Simulation summary

crystal  space group  system  functional  volume [Å³ per atom]  experimental value
CaZrHf2O7  C2, No. 5  (001) plane strained biaxially by +2%  PET-MAD-S 1.6 (machine-learned potential)  16  -
Ba2GaNbO6  Fm-3m  +1.5% biaxial strain in the (111) plane  optB88-vdW  14  -
diamond-cubic Ge  Fd-3m  -  PET-MAD-S 1.6 (machine-learned potential)  23  volume = 22.63 Å³/atom (298 K, diffraction)
orthorhombic tridymite (silicon dioxide)  C2221, No. 20  -  SCAN+rVV10  14  volume = 15.08 Å³/atom (diffraction)
BeZn3O4  I-42m  at 7.5 GPa  HSE  10  -
rock salt tantalum monocarbide  -  uniaxially strained by +1.5% along [111]  N12  11  unstrained TaC (Fm-3m): volume = 11.04 Å³/atom (diffraction)
SrCd5  P6/mmm  -  r²SCAN  26  -
AgAl  Cmme, No. 67  -  GGA-PBEsol  16  AgAl (R-3m): volume = 17.18 Å³/atom (diffraction)
GaAlSeS  P3m1  -  r2SCAN+D3(BJ)  23  -
Mg4CuAg3Al4  P2/m  -  GGA-PBEsol  17  -
Cu2GaAlSe2S2  P1, No. 1  -  r²SCAN  20  -
Ni8N  Fm-3m, No. 225  -  GGA-PBEsol  10  -
Cs3Ag2Br  P4/mmm, No. 123  -  SevenNet-l3i5 (machine-learned potential)  45  -
Ca2AlNbO6  Fm-3m, No. 225  -  TM  11  -
Cu2CdSnSe3Te  Cm  -0.5% biaxial strain in the (010) plane  HSE  26  -
TiZnB  P-3m1, No. 164  -  r2SCAN+rVV10  12  -
HfZrZn2  P4/mmm  -  DFT-LDA  17  -
Sc2Ni2Sn  Cmmm, No. 65  -  GGA-PBEsol  17  Sc2Ni2Sn (P4/mbm): volume = 17.00 Å³/atom (diffraction)
B2NP  P-4m2, No. 115  (110) plane strained biaxially by -1.2%  PET-OMat-S (machine-learned potential)  8  -
TiFeNiSi2  I-4m2, No. 119  -  HSE  13  -
Ga2O3  Pbcn  -  SevenNet-l3i5 (machine-learned potential)  10  Ga2O3 (C2/m): volume = 10.44 Å³/atom (273 K, diffraction)
wurtz-stannite Ag2CdSiS4  -  (010) plane strained biaxially by -1.2%  MACE-MPA-0+D3(BJ) (machine-learned potential)  22  -
YInGe2O7  C2  -  GGA-PBEsol  13  -
AlGaAs2O8  I-4m2, No. 119  -  r²SCAN  10  -
Mg2YPt2  I4/mmm, No. 139  -  PET-OMat-S (machine-learned potential)  20  -
K2HfNbO6  Fm-3m  -  SCAN  14  -
ScInS2  R3m, No. 160  (0001) plane strained biaxially by -1.2%  HSE  22  -
Bi2O2Se  I4/mmm  at 5 GPa  PET-OMAD-S (machine-learned potential)  17  Bi2O2Se (I4/mmm) at ambient pressure: volume = 18.49 Å³/atom (diffraction)
YInGa2N4  I-4, No. 82  (001) plane strained biaxially by -2.4%  GGA-PBEsol  14  -
TiPt8  I4/mmm, No. 139  -  GGA-PBEsol  15  volume = 14.96 Å³/atom (diffraction)
Nb2Co  I4/mcm  -3% biaxial strain in the (110) plane  r²SCAN  15  -
CeCoGe3  I4mm, No. 107  uniaxially strained by +1% along [100]  r2SCAN+SOC  18  unstrained CeCoGe3 (I4mm): volume = 18.34 Å³/atom (diffraction)